1. orthorhombic barium titanate, biaxially strained by -2.4% in the (100) plane: hybrid DFT (HSE06) calculated band gap 3.55 eV; vs experiment: unstrained BaTiO3 (perovskite, P4mm): band gap = 3.3 eV (approximate)
2. MgGeN2 (space group P3m1), at 4 GPa: DFT (r2SCAN) calculated band gap 0.75 eV; vs experiment: MgGeN2 (Pna21): band gap = 4.28 eV (film, optical transmittance)
3. NiCo<sub>3</sub>Si<sub>8</sub> (space group No. 65), at a pressure of 16 GPa: DFT-PBE calculated band gap 0.00 eV
4. ordered SnS<sub>1.25</sub>Se<sub>0.75</sub> (space group No. 8), biaxially strained by -0.5% in the (001) plane: PBE0@PBE calculated band gap 1.88 eV; vs experiment: unstrained SnS1.25Se0.75 (alloy, P-3m1): optical gap = 1.71 eV (300 K, piezoreflectance)
5. AlBP<sub>2</sub> (space group No. 164): optB88-vdW calculated band gap 0.00 eV
6. Ba2LaNbO6 (space group Fm-3m): DFT-PBEsol calculated band gap 3.11 eV
7. ordered In<sub>0.5</sub>Al<sub>0.5</sub>N (space group No. 156): DFT-PBEsol calculated band gap 0.63 eV; vs experiment: In0.5Al0.5N (alloy, wurtzite, P63mc): optical gap = 2.56 eV (film, sputtered on sapphire, degenerate n-type 10^20-10^21 cm-3, Burstein-Moss shifted)
8. ZrNbTaHfO<sub>8</sub> (space group No. 35), uniaxially strained by +2% along [100]: revPBE calculated band gap 0.00 eV